Simulation summary

We ran PBE on silicon carbide (SiC) [P3m1] (remark: without LO-TO splitting) and found that its highest phonon wavenumber at q = 0 (without LO–TO splitting) is 888 1/cm. In the lab, SiC (3-layer polytype, F-43m) shows a highest zone-centre phonon of 795 cm⁻¹ (Raman).
We ran MACE-MPA-0 (machine-learned potential) on RuCoGeAl [P4mm] (remark: without LO-TO splitting) and found that its highest phonon wavenumber at q = 0 (without LO–TO splitting) is 331 1/cm.
We ran Stillinger-Weber (force field) on Cd2HgS3 [I-4m2] (+2% (001) biaxial strain, out-of-plane dimension fixed) (remark: without LO-TO splitting) and found that its highest phonon wavenumber at q = 0 (without LO–TO splitting) is 366 1/cm.
We ran MACE-MPA-0 (machine-learned potential) on cadmium metastannate (CdSnO3) [R32] ((0001) plane strained biaxially by +1.5%) (remark: without LO-TO splitting) and found that its highest phonon wavenumber at q = 0 (without LO–TO splitting) is 589 1/cm.
When PdFe [R-3m] is calculated with EAM (force field) (remark: without LO-TO splitting), the highest phonon wavenumber at q = 0 (without LO–TO splitting) is 245 1/cm.
We ran PBE+D3(BJ) on InGa2As3 [I-4m2] ((001) plane strained biaxially by +2.4%) (remark: without LO-TO splitting) and found that its highest phonon wavenumber at q = 0 (without LO–TO splitting) is 246 1/cm.
When SrAl4 [I4/mmm] (+0.8% biaxial strain in the (100) plane) is calculated with PBEsol (remark: without LO-TO splitting), the highest phonon wavenumber at q = 0 (without LO–TO splitting) is 363 1/cm.
We ran PBEsol+D3(BJ) on BaSrO2 [R-3m] ((0001) plane strained biaxially by -1.5%) (remark: without LO-TO splitting) and found that its highest phonon wavenumber at q = 0 (without LO–TO splitting) is 430 1/cm.